Calculated properties

beryllium selenide BeSe₂ in C2/m, monoclinic, under an applied pressure of 2 GPa
functional: PET-MAD-S 1.6 (machine-learned potential)
remark: doubtful
enthalpy difference with respect to the Pnnm structure: 66.34 meV atom⁻¹

barium indium selenide Ba₃In₂Se₆ in I4/mmm, tetragonal
functional: PBEsol+SOC
density of electronic states g(E) within roughly 0.4 eV on either side of the Fermi level: 0.225 states/eV per atom

MoNi3 in Pm-3n
functional: optB88-vdW
atomic volume: 12 Å3/atom
experiment: MoNi3 (Pmmn): volume 11.90 Å³/atom (diffraction)

Ba-Rh-Co-Sn compound BaRhCoSn₂ in P4/nmm, tetragonal, in the unit cell of BaRhIrSn₂
functional: PBEsol
calculated VBM–CBM gap: 0.0 eV

Ag-Cu-Sn compound Ag₃Cu₃Sn₂ in R3m, rhombohedral, under an applied pressure of 3 GPa
functional: PET-OMat-S (machine-learned potential)
atomic volume: 17 Å3/atom

YOI in R3̄m, rhombohedral
functional: r2SCAN+D3(BJ)
mh* (harmonic average over directions): 0.711 m₀
G_VRH: 20.85 GPa
aggregate Young's modulus Y (VRH): 52.96 GPa
elastic constant C11: 115.2 GPa
elastic constant C12: 36.26 GPa

vanadium gallium oxide VGaO₃ in R3c, rhombohedral, in the unit cell of AlGaO₃
functional: PBEsol
calculated VBM–CBM gap: 0.0 eV

Mn-Pd-Au compound MnPd₂Au in Fm3̄m, cubic
functional: PBEsol
atomic volume: 15 Å3/atom